Computed values

r2SCAN gives the (010) surface of LaNiO3 in C2/c (10.9 Å film) (remark: doubtful) an E$_{vac}$ − E$_F$ of 5.70 eV.

r2SCAN+SOC gives neutral V$_\text{P}$ in Y$_2$PTe in R-3m (28-site supercell, all Δμ = 0 relative to the elemental phases) (remark: doubtful: it includes the strain energy of another functional's geometry) an E$_{form}$ of 4.63 eV.

r2SCAN gives the (11-20) surface of AcTlSe2 in R-3m (13.5 Å film) an E$_{vac}$ − E$_{VBM}$ of 4.32 eV.

TPSS gives a CsZnBr$_3$(001) slab in C2/m (11.6 Å thick) an E$_{vac}$ − E$_{VBM}$ of 6.46 eV.

HISS gives LaUAs$_2$ in P4/mmm (remark: doubtful: the cells may be in different spin or electronic states, so their differences needn't come from the stated change) a net magnetization of 0.51 Bohr magnetons per atom.

When GeCu2O4 (I41/amd) is measured, the ordered moment is 0.89 μB (for Cu, 2 K, neutron powder diffraction). HSE06 gives GeCu2O4 in Fddd a calculated max. energy gap near E$_F$ of 3.207 eV, a calculated HOMO-LUMO gap of 3.207 eV and a maximum spin magnetic moment on a single atom of 0.763 μ_B.

BEEF-vdW gives neutral V$_\text{Pt}$ in HfPtNiZn in F-43m (32-site supercell, all Δμ = 0 relative to the elemental phases) (remark: doubtful: it includes the strain energy of another functional's geometry) an E$_{form}$ of 1.90 eV.

PBEsol gives AgPd$_3$Au$_2$Sn$_8$ in Pm an average volume per atom of 22.0 Å3/atom.

HSE06 gives Au$_\text{Mg}$ (site 2 of 2) in Mg$_2$ZnWO$_6$ in R3 (substituted fraction x = 1/8) (remark: doubtful: it includes the strain energy of another functional's geometry) a substitution energy of 8.35 eV.

LDA gives an Al$_2$Cu(010) slab in P2$_1$/m (9.7 Å thick) an E$_{vac}$ − E$_F$ of 4.47 eV.

r2SCAN gives a thin (11-20)-oriented layer of SrLaZn$_2$Si$_2$ (about 8 Å thick, orientation given in the ordered crystal's axes, with cerium in place of the outermost lanthanum) a net magnetization of 0.22 Bohr magnetons per atom.

HSEsol gives the (11-20) surface of YRhAl4Ge2 in R-3m (10.2 Å film) (remark: doubtful: it includes the strain energy of another functional's geometry) a specific surface energy of 1.45 J/m2.

HSE06 gives a HfVO$_4$(100) slab in C2/m (12.1 Å thick) a net magnetization of 0.17 Bohr magnetons per atom.

HSE06 gives F$_\text{O}$ (site 5 of 12) in RbHSeO$_4$ in P1 (8.33% F-doped) a unit-cell parameter a of 4.676 Å, a unit-cell parameter c of 10.96 Å and a relative change in volume per atom of 3.046 %.

r2SCAN predicts that a Hf$_2$NbC$_3$(001) slab in I4/mmm (13.6 Å thick) has a specific surface energy of 1.84 J/m2.

HSE12s gives neutral Pd$_\text{Ca}$ in Ca$_2$Ir$_3$PdGe$_4$ in P-4m2 (30-atom supercell) a DOS within ~0.4 eV of E$_F$ of 0.350 states/eV per atom.

SG4 gives the (100) surface of alpha-V2O5 in Pmmn (8.8 Å film) an E$_{vac}$ − E$_{VBM}$ of 7.06 eV.

HSE06 gives Cs$_4$CuAg$_3$O$_4$ in Fmm2 a calculated E$_{gap}$ of 2.58 eV.

PBEsol+DMFT predicts that Hf$_4$FeIr$_3$ in I4/mmm has a largest lasting magnetic moment of any d shell in the paramagnetic regime of 1.514 μ_B and a max. d-shell μ$_{inst}$ of 2.089 μ_B.

HSE06+D3 gives Bi$_4$STe$_2$Se$_3$ in Cm a calculated E$_{gap}$ of 1.06 eV.

PBEsol predicts that a neutral Cr vacancy in Mo4Cr3 in P6/mmm (28-atom cell) has a DOS within ~0.4 eV of E$_F$ of 1.039 states/eV per atom.

r2SCAN+D3(BJ) gives a neutral Au interstitial in ScAuO3 in Cmmm (30-atom cell) a total spin magnetic moment of the cell of 1 μ_B and a maximum spin magnetic moment on a single atom of 0.241 μ_B.

OFR2 gives K$_2$NbSnO$_6$ in Fm-3m a DOS within ~0.4 eV of E$_F$ of 0.498 states/eV per atom.

HSE06 predicts that As$_\text{N}$ in La$_4$NS$_3$Cl$_3$ in P6$_3$mc (substituted fraction x = 1/4) (remark: doubtful: it includes the strain energy of another functional's geometry) has a substitution energy of 3.43 eV.

r2SCAN gives Fe$_\text{Mo}$ in La$_2$MoO$_5$ in I4/m (substituted fraction x = 1/4) a substitution energy of 1.77 eV.

evGW0@r2SCAN predicts that Cs2Rb2TeSe in Imma has a calculated E$_{gap}$ of 3.22 eV.

optB88-vdW gives Rh substituting for Co in Zr3Co2PtAl3 in P-62m (1 in 6) a DOS within ~0.4 eV of E$_F$ of 0.592 states/eV per atom.

r2SCAN predicts that U$_2$Ru$_2$Sn in P4/mbm has a DOS within ~0.2 eV of E$_F$ of 1.315 states/eV per atom.

PBEsol gives Ba$_3$TiSn$_2$O$_9$ in P-3m1 a calculated max. energy gap near E$_F$ of 2.661 eV and a calculated HOMO-LUMO gap of 2.661 eV.

PBEsol gives Ca$_3$La$_4$ in I4/mmm a DOS within ~0.2 eV of E$_F$ of 1.236 states/eV per atom, a shear modulus (VRH average) of 12.50 GPa, an E$_{Hill}$ of 31.69 GPa, a C11 of 43.49 GPa, a C12 of 5.18 GPa and a C13 of 18.41 GPa.

TM predicts that a MgAuBiTe$_3$(110) slab in P2$_1$/m (7.8 Å thick) has an E$_{vac}$ − E$_{VBM}$ of 4.94 eV.

HSE06 gives Ta$_\text{Nb}$ in Nb$_2$VMo$_5$ in I4/mmm (12.5% Ta-doped) a DOS within ~0.4 eV of E$_F$ of 0.490 states/eV per atom.